Computed values

[PBE] ordered Ge₀.₇₅Si₀.₂₅ [P3m1]: V/N = 23.0 Å³ per atom
[SevenNet-l3i5 (machine-learned potential)] C1 Hf1 Mo1 N1(11-20) slab [P3m1], 5.9 Å film: γ_surf = 1.96 J m-2
[PBEsol] ordered Ta₀.₂Nb₀.₈N [I4/m]: average DOS within approximately ±0.2 eV of the Fermi level = 0.381 states/eV per atom
[PBE0@PBE] Cs3BrI2 [Cmmm], (100) surface, 9.4 Å film: ionization energy = 5.83 eV
[LDA] Ge2 Si1 [Pm], B_Si (site 2 of 4), 1 in 8: calculated widest gap in the density of states around E_F = 0.381 eV, calculated gap between the highest occupied and lowest unoccupied levels = 0.000 eV
[HSE06@PBE] H1 Li1 O1 [P4/nmm], 2D sheet, 3 layers: EA = 0.86 eV
[PW91] LaPt2GeSi [P4/nmm], (100) surface, 6.5 Å film: calculated band-gap energy = 0.00 eV
[PBE] Janus SnSSe [P3m1], 2D sheet, 3 layers: calculated band-gap energy = 0.63 eV [experimental value: SnSSe (alloy, P-3m1): band gap = 1.59 eV (nanostructure, diffuse reflectance)]